Simulation summary

[DD-RSH-CAM with spin-orbit coupling] Hf7Ca2O16 (R-3, no. 148): calculated bandgap = 7.1 eV
[G0W0 with spin-orbit coupling] CdAg2SiSe2S2 (C2, no. 5): calculated bandgap = 1.9 eV
[r2SCAN] Ag2SnSeS2 (Cmc21): calculated bandgap = 0.5 eV
[HSE06 with spin-orbit coupling] SrAl2O4 (C2): calculated bandgap = 5.9 eV; vs observed: SrAl2O4 (P21): optical gap = 6.5 eV (onset of fundamental absorption in VUV spectra)
[HSE06] pyrochlore Ta2Ca2O7: calculated bandgap = 3.8 eV
[r2SCAN] PtCu8Ag4P3S16 (P1, no. 1): calculated bandgap = 0.0 eV
[HSE06] CdNaRbO2 (C2/c, no. 15): calculated bandgap = 2.6 eV
[HSE06] Li24Nb7AsO32 (R3m): calculated bandgap = 5.5 eV
[HSE06] InZn3CuS5 (C222_1, no. 20): calculated bandgap = 2.2 eV
[r2SCAN+rVV10] InSnBi (Pnma): calculated bandgap = 0.0 eV
[DD-r2SCANH] W2DyNaO8 (I-4, no. 82) (remark: 4f levels left out): calculated bandgap = 6.6 eV
[HSEsol] TiCa15Sr8Sb16 (Cm, no. 8): calculated bandgap = 1.4 eV